Computed values

DFT-PBEsol run on trigonal magnesium zinc telluride (MgZnTe2) (space group P3m1), +4.5% biaxial strain in the (11-20) plane finished: lattice constant a = 4.515 Å, lattice constant c = 7.631 Å, density = 4.428 g/cm³, mean distance to the nearest neighbour = 2.718 Å, shortest distance from Zn to its first shell of neighbours = 2.694 Å, longest distance from Zn to its first shell of neighbours = 2.760 Å
DFT-r2SCAN run on trigonal Si3GeSn2 (space group P3m1) finished: lattice constant a = 4.093 Å, lattice constant c = 10.31 Å, density = 4.377 g/cm³, mean distance to the nearest neighbour = 2.478 Å
DFT-PBE run on CaCu5-type LaCo5 finished: lattice constant a = 5.036 Å, lattice constant c = 3.957 Å, density = 8.285 g/cm³, mean distance to the nearest neighbour = 2.530 Å, shortest distance from Co to its first shell of neighbours = 2.455 Å, longest distance from Co to its first shell of neighbours = 2.518 Å; vs measured: a = 5.11, c = 3.97 Å, density = 8.03 g/cm³ (X-ray density)
DFT-PBEsol run on rhombohedral GaSbP6 (space group R3m), +2% biaxial strain in the (0001) plane finished: lattice constant a = 7.413 Å, lattice constant c = 9.599 Å, density = 4.115 g/cm³, mean distance to the nearest neighbour = 2.336 Å, shortest distance from Sb to its first shell of neighbours = 2.630 Å, longest distance from Sb to its first shell of neighbours = 2.796 Å
DFT-PBEsol run on InAl5Sb6 (space group C222), +3.6% uniaxial strain along [100] finished: lattice constant a = 6.449 Å, lattice constant b = 18.45 Å, lattice constant c = 6.154 Å, density = 4.448 g/cm³, mean distance to the nearest neighbour = 2.694 Å, shortest distance from Al to its first shell of neighbours = 2.679 Å
DFT-PBE run on BaYCu2O5 (space group P4/mmm) finished: lattice constant a = 3.892 Å, lattice constant c = 7.564 Å, density = 6.281 g/cm³, mean distance to the nearest neighbour = 2.115 Å
DFT-PBEsol run on AlMoNi6 (space group P-6m2), at 2.5 GPa finished: lattice constant a = 4.985 Å, lattice constant c = 4.111 Å, density = 8.916 g/cm³, mean distance to the nearest neighbour = 2.465 Å, mean distance from the Al site to its 12 nearest neighbours = 2.508 Å
DFT (LDA) run on InSc2AlO6 (space group R3), +1% biaxial strain in the (0001) plane finished: lattice constant a = 5.213 Å, lattice constant c = 13.72 Å, density = 5.056 g/cm³, mean distance to the nearest neighbour = 1.966 Å, shortest distance from Sc to its first shell of neighbours = 2.024 Å, longest distance from Sc to its first shell of neighbours = 2.177 Å